## CuHgI₄ (P-4m2, tetragonal)
r2SCAN+rVV10 results
volume: 35.9 Å^3/atom

## Ge2SbInTe5 (P3m1)
DFT (LDA) results
volume: 27.4 Å^3/atom

## sphalerite (ZnS), (001)-plane biaxial strain: -3.6%
DFT-PBE results
volume: 19.5 Å^3/atom
expt.: unstrained ZnS (F-43m): volume 19.84 Å³/atom (diffraction)

## Ru₁₁Rh (Amm2, orthorhombic), (010)-plane biaxial strain: -1.2%
DFT (r2SCAN) results
volume: 13.3 Å^3/atom